DFT results

W3Ti2Si2C7 in R3m, No. 160, +1% [0001] uniaxial strain
functional: r²SCAN
atomic volume: 12 A^3/atom

Mg2AlSi2 in Immm, No. 71
functional: GGA-PBEsol
atomic volume: 18 A^3/atom

Mn2Fe2PdNi3 in C2/m, No. 12
functional: HSEsol
computed E_gap: 0.0 eV

ordered W0.75Mo0.25O3 in I4mm, No. 107, -2.4% [100] uniaxial strain
functional: GGA-PBEsol
atomic volume: 14 A^3/atom

CsAuO in Cmcm, No. 63
functional: GGA-PBEsol
enthalpy of formation: -0.8 eV/atom

Ti3VO8 in Immm, No. 71, +0.75% equibiaxial strain in (100)
functional: GGA-PBEsol
N(E) within ~0.4 eV of EF: 0.312 states/eV per atom
spin polarisation of the electronic states near the Fermi level: 77.94 %
largest on-site spin moment: 0.827 μB
elastic strain energy: 1.137 meV/atom
mean in-plane stress σ∥ (positive = tensile): 2.741 GPa

Co2PdSi2 in P4/mbm, No. 127, +2.4% equibiaxial strain in (100)
functional: r²SCAN
lattice parameter c: 2.689 Å
density ρ: 7.852 g/cc
average nearest-neighbour interatomic distance: 2.365 Å
shortest Si nearest-neighbour distance: 2.334 Å
maximum distance from Si to its first-shell neighbors: 2.818 Å
lattice strain perpendicular to the (100) planes: -1.947 %

hexagonal iron germanide in P6/mmm, No. 191, +0.8% [11-20] uniaxial strain
functional: GGA-PBEsol
net magnetization: 0.6 μ_B/atom
experimental value: unstrained FeGe (cubic B20, P213): saturation moment per atom = 0.5 μB

ordered GeSe0.25S0.75 in Pm, No. 6, Pm ordering, 50% unlike pairs
functional: r²SCAN+rVV10
atomic volume: 24 A^3/atom

EuLiP in P63/mmc
functional: r²SCAN
N(E) within ~0.2 eV of EF: 1.156 states/eV per atom
spin polarisation of the electronic states near the Fermi level: 100 %
largest on-site spin moment: 6.533 μB

ordered Hf0.5Ti0.5VGe in Cmmm, No. 65
functional: optPBE-vdW
remark: doubtful: it includes the strain energy of another functional's geometry
energy per atom referenced to the I4mm atomic arrangement: 2.020 meV/atom

Sc6Ag2Ga3Sn in I4mm, No. 107
functional: HSE
enthalpy of formation: -0.5 eV/atom

La4Ni8AgAuSb6 in I-42m, No. 121
functional: WC
computed E_gap: 0.0 eV

La5YAs6 in C2/m, No. 12
functional: HSE
computed E_gap: 0.0 eV

Cu2MnSn in Fm-3m, spins up-up-down-down
functional: GGA-PBEsol
average nearest-neighbour interatomic distance: 2.653 Å

HfFe2In in P4/mmm, No. 123
functional: MS0
remark: doubtful
enthalpy of formation: -0.1 eV/atom